Simulation summary

Task: estimate the MS-PBEl result for AgSbTe [#62] (remark: doubtful: it includes the strain energy of another functional's geometry).
Answer: formation energy from the elements -0.05 eV atom⁻¹

Task: estimate the DFT (PBEsol) result for Mg2RuIrZn2 [#8] ((2,2) superlattice).
Answer: formation energy from the elements -0.11 eV atom⁻¹

Task: estimate the PET-MAD-S 1.6+D3(BJ) (machine-learned potential) result for Rb2Zn2AsP [P-6m2] (1 + 1 superlattice).
Answer: formation energy from the elements -0.57 eV atom⁻¹

Q: What does DFT (LDA) give for GeInBiSe [P3m1] (remark: doubtful: it includes the strain energy of another functional's geometry)?
A: The formation energy from the elements is -0.15 eV atom⁻¹.

Task: estimate the DFT (PBEsol) result for Cu2AlGaO4 [#13] ((2,2) superlattice).
Answer: formation energy from the elements -1.74 eV atom⁻¹

Task: estimate the PET-OMat-S (machine-learned potential) result for Hf4Fe3Ir [P4/mmm].
Answer: formation energy from the elements -0.49 eV atom⁻¹

Task: estimate the DFT (PBEsol) result for MnFeNi4GaSi [#123] ((3,3) superlattice).
Answer: formation energy from the elements -0.32 eV atom⁻¹

Q: What does WC give for La2ZnCdSi2 [#44] ((1,1) superlattice) (remark: doubtful: it includes the strain energy of another functional's geometry)?
A: The formation energy from the elements is -0.56 eV atom⁻¹.

Q: What does DFT (LDA) give for Fe2NiAl [#216] (remark: doubtful: it includes the strain energy of another functional's geometry)?
A: The formation energy from the elements is -0.26 eV atom⁻¹.

Task: estimate the hybrid DFT (HSE06) result for SrC2 [C2/m].
Answer: formation energy from the elements -0.05 eV atom⁻¹
As measured, SrC2 (I4/mmm) has a formation enthalpy of -18 kcal/mol, or -0.26 eV/atom (298 K).

Q: What does SCAN give for NaCuMnTe2 [P3m1] (remark: doubtful: it includes the strain energy of another functional's geometry)?
A: The formation energy from the elements is -0.52 eV atom⁻¹.

Task: estimate the PET-OMat-S (machine-learned potential) result for MoWIrCo [#123] ((2,2) superlattice).
Answer: formation energy from the elements -0.12 eV atom⁻¹

Q: What does RPA@r²SCAN give for B2 rhodium aluminide [#221]?
A: The formation energy from the elements is -1.11 eV atom⁻¹.
In experiments on it, the formation enthalpy is -212.7 kJ/mol (powder, direct synthesis calorimetry).

Q: What does hybrid DFT (HSE06) give for NaPoSeS [#119] ((1,1) superlattice) (remark: doubtful: it includes the strain energy of another functional's geometry)?
A: The formation energy from the elements is -0.51 eV atom⁻¹.

Q: What does WC give for InAu2Bi [Amm2] (remark: doubtful: it includes the strain energy of another functional's geometry)?
A: The formation energy from the elements is -0.14 eV atom⁻¹.

Task: estimate the RPA@r²SCAN result for VCrB2 [#12] ((2,2) superlattice).
Answer: formation energy from the elements -0.67 eV atom⁻¹

Q: What does PET-OMat-S (machine-learned potential) give for Sc2HfTl [#123]?
A: The formation energy from the elements is -0.15 eV atom⁻¹.

Q: What does r²SCAN-L give for Ni2MnFe [#51] ((2,2) superlattice) (remark: not the ground state; doubtful: it includes the strain energy of another functional's geometry)?
A: The formation energy from the elements is 0.01 eV atom⁻¹.

Q: What does hybrid DFT (HSE06) give for Re2S2TeSe [#115] ((2,2) superlattice) (remark: doubtful: it includes the strain energy of another functional's geometry)?
A: The formation energy from the elements is -0.50 eV atom⁻¹.

Q: What does WC give for IrCd2Sn2 [P4/nbm] (2 + 2 superlattice) (remark: doubtful: it includes the strain energy of another functional's geometry)?
A: The formation energy from the elements is 0.00 eV atom⁻¹.

Q: What does rVV10 give for L12 FePt3 [#221] (remark: not the ground state)?
A: The formation energy from the elements is -0.16 eV atom⁻¹.
When FePt3 (Pm-3m) is measured, the formation enthalpy is -82.6 kJ/mol (give or take 0.024).

Task: estimate the DFT (PBEsol) result for MgPtAl [#194].
Answer: formation energy from the elements -0.78 eV atom⁻¹

Task: estimate the DFT (PBEsol) result for V2Ni3Pd3 [#47] ((1,1) superlattice).
Answer: formation energy from the elements -0.23 eV atom⁻¹

Q: What does DFT (r2SCAN) give for FrCsPtH2 [#123] ((2,2) superlattice)?
A: The formation energy from the elements is -0.37 eV atom⁻¹.